Simulation summary

Formula  Symmetry  System  experiment  Method  Remark  Result
Mg4P6N12S  I-43m  -  -  hybrid DFT (HSE06)  -  formation energy per atom -0.94 eV per atom
SrAgSi  P6_3/mmc  fixed SrCuSi cell  -  HISS  -  frequency of the lowest Γ-point optical mode (negative values denote imaginary frequencies) 74.95 cm^-1
Y3Se2SF3  R32  -  -  hybrid DFT (HSE06)  -  calculated Eg (direct) 2.467 eV
NbVAu2  P4/mmm  -1.5% biaxial strain in the (110) plane  -  hybrid DFT (HSE06)  -  calculated energy band gap 0.00 eV
Ti3VCN3  Pmm2  -  -  SevenNet-l3i5 (machine-learned potential)  -  bulk modulus B 276 GPa
IrAgCu3  Cm  -  -  PET-OMAD-S (machine-learned potential)  -  formation energy per atom 0.10 eV per atom
TaRh2B4  Immm  +1.5% [001] uniaxial strain, lateral dimensions fixed  -  DFT (PBEsol)  without LO-TO splitting  top zone-centre optical mode 722 cm^-1
strontium disilicide  P6_3mc  -  -  PET-MAD-S 1.6 (machine-learned potential)  -  shear modulus (VRH average) 37.97 GPa; Young's modulus E in the Hill approximation 93.09 GPa; c11 111.5 GPa; c12 38.67 GPa; c13 28.06 GPa; c33 99.19 GPa
TiAg3  P6_3/mmc  +2% biaxial strain parallel to (0001)  -  PBEsol+SOC  -  magnetic moment 0.23 μB per atom
Co3Pt6Cu2Ni  C2/m  -  -  EAM (force field)  -  bulk modulus B 214 GPa
LuWO4  P2/c  -  -  DFT (r2SCAN)  -  shortest O–neighbor distance in the first coordination shell 1.852 angstrom; longest center-to-vertex distance in the O coordination polyhedron 2.414 angstrom
SrIrSi  P4/nmm  -  -  DFT (PBEsol)  -  density of states within about 0.2 eV of the Fermi energy 0.527 states/eV per atom; shear modulus (VRH average) 38.18 GPa; Young's modulus E in the Hill approximation 88.50 GPa; c11 174.3 GPa; c12 57.46 GPa; c13 19.68 GPa
AlNi3Pt4  I4/mmm  -  -  DFT (PBEsol)  -  bulk modulus B 241 GPa
AuVS2  R-3m  -  -  DFT (LDA)  -  density of states within about 0.2 eV of the Fermi energy 0.441 states/eV per atom; average band velocity magnitude at EF 3.751 10⁵ m/s
Au2CrO2  P-3m1  +1% biaxial strain in the (0001) plane, other dimensions held  -  WC  doubtful: the k-mesh, or the interpolation on it, may be too coarse  magnetic moment 0.54 μB per atom
GeSiC2  P-6m2  -  -  r2SCAN+D3(BJ)  -  lattice parameter a 3.147 angstrom; c-axis lattice parameter 6.986 angstrom; theoretical density 3.457 g cm⁻³; mean nearest-neighbor separation 1.817 angstrom; shortest Si–neighbor distance in the first coordination shell 1.817 angstrom; longest center-to-vertex distance in the Si coordination polyhedron 1.817 angstrom
La2CrMoO8  C2  under uniaxial strain of +2% in the [001] direction  -  DFT (PBEsol)  doubtful  lattice parameter a 7.340 angstrom; lattice constant b 11.61 angstrom
NdFeSi3  Fmm2  -  -  BEEF-vdW  -  magnetic moment 0.64 μB per atom
Ir5Al4Ge  P4/mmm  +2% uniaxial strain along [110], other dimensions held  -  DFT (PBEsol)  -  calculated energy band gap 0.00 eV
CsK4CuO2Se  P4/mmm  +1.5% [001] uniaxial strain, lateral dimensions fixed  -  hybrid DFT (HSE06)  -  calculated Eg (direct) 2.545 eV
molybdenum diphosphide  C2/m  -  MoP2 (orthorhombic Cmc21): band gap 0 eV (metallic, no gap)  hybrid DFT (HSE06)  -  calculated energy band gap 0.00 eV
ZnTl2Se4  I-42m  -  -  DFT (PBEsol)  -  V/N 27.6 Å³/atom
Y3CuO6  P-1  -  -  DFT (LDA)  -  calculated Eg (direct) 1.012 eV
NiAs-type barium oxide  -  -  BaO (Fm-3m): highest zone-centre phonon 146 cm⁻¹ (infrared TO mode)  DFT (PBEsol)  without LO-TO splitting  top zone-centre optical mode 427 cm^-1